Formula  Space group  Case  Method  Remark  CBM effective mass [m0]  expt.
HfGe2SiO8  Pmmm  -  r2SCAN meta-GGA  -  0.38  -
AlSc2N3  Immm  +1.5% biaxial strain in the (001) plane  r²SCAN+rVV10  doubtful  0.34  -
La2Cl3Br3  P-6  -  DFT (PBEsol)  doubtful  3.48  -
NbLi2SbO6  R3  -  DFT-LDA  doubtful  0.83  -
ZnCdSeTe  Pm  -  PBEsol+D3  -  0.07  -
AlSc2InN4  P2/m  -  DFT (PBEsol)  -  0.48  -
Al8P3As5  R3m  +2% biaxial strain in the (0001) plane, other dimensions held  DFT (PBEsol)  -  0.34  -
Ti2N2O  Cmc2_1  +2% uniaxial strain along [100], other dimensions held  LDA+U  doubtful: the k-points may have missed a band edge, or a crossing of bands  0.93  -
Mo2Se3Te  P3m1  +1.2% biaxial strain in the (0001) plane  PBE+D3(BJ)  doubtful  0.57  -
HfSiO4  P-421m  -  DFT-LDA  -  1.30  -
cubic strontium titanium oxide  Pm-3m  -  r2SCAN meta-GGA  -  0.60  electron mass = 1.5 mₑ (a cyclotron mass, at a low temperature, by quantum oscillations, on electron-doped single crystals)
Al4P2AsSb  P-42m  -  DFT (PBE)  -  0.20  -
AuYNa2Cl6  Fm-3m  at 6 GPa  WC  -  0.42  -
Rb4Si2GeCS2  Cm  +1.6% uniaxial strain along [100]  PBE+D3  -  0.26  -
SnHf2GeO8  Cmmm  -  mBJ  -  0.41  -
carborundum  P3m1  at 3 GPa  DFT (PBE)  -  0.35  SiC (α, wurtzite, P63mc) at ambient pressure: electron mass = 0.6 m_e
Ga3PAs2  I-4m2  on the lattice of Al3PAs2  DFT (PBEsol)  -  0.05  -
lead sulphide  Cmcm  on the lattice of SnS  DFT-LDA  -  0.16  unstrained PbS (halite, Fm-3m): electron mass = 0.16 m_e (density-of-states)
Al2GaIn3N6  Cm  -1.2% biaxial strain in the (001) plane  DFT (PBEsol)  -  0.14  -
Zn2Cd4S3Se3  P3m1  +1.5% shear strain between [11-20] and [0001]  DFT (PBEsol)  -  0.09  -
Na4SiCS6  C2  -  optB88-vdW  -  0.90  -
AlGa2InO6  Cm  +0.8% biaxial strain in the (001) plane  PBE+D4  -  0.23  -
AlGa3O6  R3  -1.5% biaxial strain in the (0001) plane  DFT-LDA  -  0.27  -
In2Al2GaN5  C2  -  DFT (PBEsol)  -  0.17  -